Computed values

Tl3Ag2BiTe4 (#12) / HSE06 / calculated minimum direct energy gap 0.99 eV
CdAl2O4 (I-4) / r2SCAN / static dielectric constant κ 6.5
CsAgO2 (#63) / r2SCAN+rVV10 with independent particles and HSE06's gap, where absorption reaches 1 per μm (remark: by direct transitions alone, 0.34 eV above the indirect gap) / absorption onset (α = 1 μm⁻¹) 3.11 eV
Cs3InGe3Cl12 (#160) / r2SCAN / electronic contribution to the dielectric constant 3.63
Rb2TeI2Cl4 (#139) / r2SCAN+rVV10 with independent particles and HSE06's gap, at long wavelengths / zero-frequency birefringence at the independent-particle level 0.409 / long-wavelength refractive index (IPA) 2.19
BaCaGe (P4/nmm), temperature: 300, doping: 20 / r2SCAN / two-signed Seebeck coefficient at 300 K -8 uV/K
SrAgSn (#194) / r2SCAN+rVV10, from the Fermi surface / average unscreened plasma frequency 3.98 eV
Lu3ScPb2Te2 (P3m1) / linear response in PBEsol / electron-phonon coupling strength 0.17
K2O (#62) / r2SCAN with independent particles and HSE06's gap, at long wavelengths / zero-frequency birefringence at the independent-particle level 0.017 / long-wavelength refractive index (IPA) 1.72
Mg3AuGa2Al3 (#189) / r2SCAN / mean atomic volume 18.1 Å³ per atom
Ag2W2O7 (#2) / r2SCAN / net magnetic moment μ 0.00 Bohr magnetons per atom
CdZnSi2As4 (#82) / r2SCAN+rVV10 / mass per unit volume 4.94 g/cm³ / signed distance to the hull of all other phases (positive above) 11 meV atom⁻¹ / atomisation energy per atom 3.33 eV per atom
Li2SiO3 (#36) / r2SCAN / maximum electromechanical coupling coefficient k_t² 13.0 % / maximum longitudinal piezoelectric coefficient d_33 10.1 pC/N / maximum longitudinal piezoelectric stress coefficient 1.23 C/m2 / maximum longitudinal piezoelectric voltage coefficient 128.2 mV m/N / hydrostatic piezoelectric coefficient d_h 2.4 pC/N / maximum shear piezoelectric coefficient 11.5 pC/N
LiTh3AsO5 (#166) / HSE06 / calculated bandgap 2.12 eV
Ba2Sc2O5 (#55) / HSE06 / calculated bandgap 4.17 eV
NaBCl4 (#121) / HSE06 / calculated minimum direct energy gap 7.18 eV
CaTeF6 (#1) / r2SCAN+rVV10 / formation energy -3.00 eV per atom
Cs4PbSbF3 (#156) / rev-vdW-DF2 / mean atomic volume 32.2 Å³ per atom
RbNaCoH5 (#47) / r2SCAN / highest Γ-point phonon frequency without LO–TO splitting 1815 1/cm / wavenumber of the most intense infrared absorption band 1319 1/cm / strongest IR peak intensity normalized to the sum of all IR intensities 57 % / integrated molar absorption coefficient of the strongest IR line 6378 km/mol per formula unit / volume-normalized sum of all IR mode intensities 108.89 km/mol per Å³
KHgAs (P63/mmc) / HSE06 / calculated bandgap 0.00 eV; vs lab value: band gap = 0.14 eV (single crystal, thermal activation fit of resistivity)
Li2IrP (R3m) / a learned potential, on a structure that the potential relaxed and DFT didn't / volume after relaxation with a machine-learning interatomic potential instead of DFT 13.88 Å³ per atom / E_f (MLIP energy and geometry, not DFT-relaxed) -0.506 eV per atom / ML-potential decomposition energy (negative if stable, structure relaxed by the potential and not by DFT) 162 meV atom⁻¹
CsBaAs (P63/mmc) / r2SCAN+rVV10 / mean atomic volume 35.7 Å³ per atom
Rb2CS3 (#42) / HSE06 / calculated minimum direct energy gap 2.71 eV
tetragonal BiOBr / r2SCAN+rVV10 / maximum eigenvalue of the hole effective-mass tensor 4.26 m_0 / vertical energy spacing from the valence band edge to the next band below 0.43 eV / closest approach in energy of the next band to the lowest conduction band in the vicinity of the CBM 0.44 eV / closest approach in energy of the top valence band to the next lower band around the VBM 0.08 eV / mean in-plane effective mass of electrons m_e* 0.27 m_0